Calculated properties

Na₃As [Fm-3m] | SevenNet-0+D3(BJ) (machine-learned potential) | volume: 21.5 Å^3/atom; vs experiment: Na3As (P63/mmc): volume 25.17 Å³/atom (diffraction)
CrNbN₂ [P4/mmm], under uniaxial strain of +0.8% in the [001] direction | GGA-PBEsol | length of lattice vector a: 3.023 Å | unit cell dimension c: 4.253 Å | density ρ: 7.386 g/cm³ | mean nearest-neighbor separation: 2.126 Å | distance from nitrogen to the closest atom in its first coordination shell: 2.126 Å | largest N–ligand distance in the first coordination shell: 2.138 Å
CaCu₂O₄ [I4₁/a], (001) plane strained biaxially by -1.5% | MACE-MPA-0 (machine-learned potential) | strain energy: 3.121 meV/atom | mean in-plane stress σ∥ (positive = tensile): -3.007 GPa
TiSi₃O₈ [P2/m] | PW91 | conduction-band effective mass: 1.11 m_e